formula & space group & system & measured & functional & remark & result \\
\hline
HfCl3 & #193 & - & - & PBE+D3(BJ) & doubtful & density of states within about 0.2 eV of the Fermi level 0.368 states/eV per atom \\
ordered Sn0.25Ge0.75 & #187 & (0001) biaxial strain, ε = -2% & - & PET-MAD-S 1.6+D3(BJ) (machine-learned potential) & - & volume 25.0 Å³ per atom \\
ZrNbN2 & #59 & - & - & DFT-r2SCAN & - & density 7.785 g/cm³; mean distance to the nearest neighbour 2.232 Å \\
Mn2As & P4/nmm & +2.4% uniaxial strain along [110], other dimensions held & - & DFT-PBEsol & - & net magnetic moment 1.65 μB per atom \\
rutile GeO2 & P42/mnm & -1.2% biaxial strain in the (001) plane & unstrained GeO2 (rutile, P42/mnm): band gap = 4.68 eV (10 K, optical absorption) & DFT-PBEsol & - & computed band gap 1.68 eV \\
AgNiCu2 & R-3m & - & - & DFT-PBEsol & - & density 9.716 g/cm³; mean distance to the nearest neighbour 2.505 Å; lattice constant a 2.625 Å; lattice constant c 25.23 Å; mean distance from the Ag site to its 12 nearest neighbours 2.673 Å \\
InGaPSb & R3m & -0.5% biaxial strain in the (0001) plane & - & DFT-PBEsol & - & lowest optical phonon at the zone centre (negative if imaginary) 29.03 cm⁻¹ \\
Ir5Pd3Pb2Ge2 & Pmm2 & at 4.5 GPa & - & r2SCAN+rVV10 & - & density of states within about 0.4 eV of the Fermi level 0.576 states/eV per atom \\